When Zn$_{3}$P$_{2}$ (trizinc diphosphide) (No. 206) is calculated with r2SCAN, the average volume per atom is 18.2 Å³ per atom. Experimentally, Zn3P2 (P42/nmc) has a volume of 18.59 Å³/atom (diffraction).
We ran WC on GaBNP (P3m1) (at 10 GPa) and found that its average volume per atom is 11.3 Å³ per atom.
We ran r2SCAN on ordered Zr$_{0.25}$Ti$_{0.75}$O$_{2}$ (No. 3) (-1.6% uniaxial deformation along [001]) and found that its average volume per atom is 10.7 Å³ per atom.
We ran PBEsol on TiO$_{2}$ (titania) (No. 180) and found that its average volume per atom is 19.7 Å³ per atom. Measurements on TiO2 (P42/mnm) find a volume of 10.40 Å³/atom (diffraction).
We ran PET-OMAD-S (machine-learned potential) on ordered Zr$_{0.75}$Ti$_{0.25}$Si (No. 6) (-2% uniaxial deformation along [010]) and found that its average volume per atom is 16.5 Å³ per atom.
When Ta3WSi8 (C2) is calculated with r2SCAN, the average volume per atom is 14.6 Å³ per atom.
We ran PET-OMAD-S (machine-learned potential) on In2Al2N3P (Pmm2) (+1.5% biaxial strain in the (001) plane) and found that its average volume per atom is 15.0 Å³ per atom.
When fluorite-type AuGa$_{2}$ is calculated with PBE+D3, the average volume per atom is 19.1 Å³ per atom. As measured, it has a volume of 18.57 Å³/atom (diffraction).